First-principles data

At the MACE-MPA-0 (machine-learned potential) level, LiPdGa$_2$ intermetallic [Fm$\bar{3}$m] shows a volume of 14.8 Å^3/atom. Measurements on LiPdGa2 (Fm-3m) find a volume of 13.87 Å³/atom (diffraction). According to GFN1-xTB (tight binding), GeTi$_3$O$_8$ [R3m] (+2.4% isotropic strain within the (0001) plane) has a volume of 21.5 Å^3/atom. At the DFT (LDA) level, Mg$_2$ZnSe$_2$Te [Immm] shows a volume of 21.1 Å^3/atom. According to SevenNet-l3i5 (machine-learned potential), Pb2ZrTiO6 [Amm2] has a volume of 14.5 Å^3/atom. According to PET-OMat-S+D3(BJ) (machine-learned potential), α-GaPO4 [P3121] (+2.4% biaxial strain in the (0001) plane) has a volume of 13.4 Å^3/atom. Experimentally, unstrained GaPO4 (P3121) has a volume of 12.60 Å³/atom (173 K, diffraction). At the PET-OMat-S (machine-learned potential) level, NaAlSi (sodium aluminum silicide) [P4/nmm] (-1% isotropic strain within the (110) plane) shows a volume of 20.7 Å^3/atom. Experimentally, unstrained NaAlSi (P4/nmm) has a volume of 21.03 Å³/atom (diffraction). At the PET-MAD-S 1.6 (machine-learned potential) level, powellite (CaMoO$_4$) (-1% isotropic strain within the (001) plane) shows a volume of 12.8 Å^3/atom. As measured, unstrained CaMoO4 (I41/a) has a volume of 12.99 Å³/atom (298 K, diffraction). According to DFT (LDA), MnSiF$_6$ [P4/mmm] has a volume of 13.7 Å^3/atom. At the DFT-PBEsol level, ordered Al$_{0.5}$Ga$_{1.5}$NSb [Cm] (under 1.5 GPa pressure) shows a volume of 17.3 Å^3/atom. According to PBE+D3(BJ), TaReS2Se2 [P3m1] has a volume of 19.1 Å^3/atom. According to GFN1-xTB (tight binding), SnSi$_2$Ge$_3$ [Cc] has a volume of 24.4 Å^3/atom. At the DFT-r2SCAN level, ordered NiGe$_{0.25}$Si$_{0.75}$ [Amm2] shows a volume of 11.8 Å^3/atom. According to DFT (LDA), MgZnSe2 [R-3m] (at 0.5 GPa) has a volume of 18.5 Å^3/atom. At the MACE-MPA-0 (machine-learned potential) level, Sr$_2$TiRuO$_6$ (strontium titanium ruthenium oxide) [P4/mmm] shows a volume of 12.4 Å^3/atom. At the DFT-PBE level, SmNi2Sb2 [P4/nmm] shows a volume of 19.8 Å^3/atom. At the SevenNet-0 (machine-learned potential) level, Mg3CuO4 [P2/m] shows a volume of 9.6 Å^3/atom. At the PBE+D3(BJ) level, SnO2 [P-3m1] shows a volume of 13.7 Å^3/atom. As measured, SnO2 (P42/mnm) has a volume of 11.92 Å³/atom (diffraction). According to DFT-PBE, GeSc$_2$S$_2$Te$_2$ [I$\bar{4}$m2] has a volume of 24.8 Å^3/atom. According to DFT-PBEsol, ordered Ge$_{0.25}$Si$_{0.75}$ [P3m1] ([0001] axis strained uniaxially by -0.8%) has a volume of 20.6 Å^3/atom. According to DFT-r2SCAN, LiAg$_2$Al intermetallic [P4/mmm] (P4/mmm configuration, 67% heteroatomic pairs) has a volume of 15.5 Å^3/atom. Experiment gives LiAg2Al (Fm-3m) a volume of 15.74 Å³/atom (diffraction). At the SevenNet-l3i5 (machine-learned potential) level, Mn2OS [P21/m] (-1.6% biaxial strain in the (100) plane) (remark: doubtful: it relaxed to a cell whose proportions differ from the given one's by over 8%) shows a volume of 15.5 Å^3/atom. At the PET-OMat-S+D3(BJ) (machine-learned potential) level, cubic AlN [F$\bar{4}$3m] shows a volume of 10.4 Å^3/atom. When AlN (P63mc) is measured, the volume is 10.43 Å³/atom (diffraction). According to revPBE+D3(BJ), Cd1 I4 Pb1 [P3m1] ((0001) biaxial strain, ε = +1.2%) has a volume of 38.2 Å^3/atom. According to CHGNet 0.3.0 (machine-learned potential), ordered Hf$_{0.5}$Ti$_{0.5}$NbCN [P3m1] ([11$\bar{2}$0] axis strained uniaxially by +2%) has a volume of 11.1 Å^3/atom.